DFT results

| Formula | Symmetry | Method | Cell length a [angstrom] | b-axis length [angstrom] | c-axis length [angstrom] | experimental value |
|---|---|---|---|---|---|---|
| orthorhombic Ho2Ni3Si5 | Ibam | PBE | 9.572 | 11.10 | 5.624 | a = 9.525, b = 11.059, c = 5.603 Å (polycrystal, 10 K, neutron powder diffraction just above the Néel point, on the paper's own axes) |
| orthorhombic Rb2LiVO4 | Cmc21 | PBE+U | 5.966 | 11.98 | 7.995 | a = 5.879, b = 11.701, c = 7.933 Å (diffraction, on the paper's own axes) |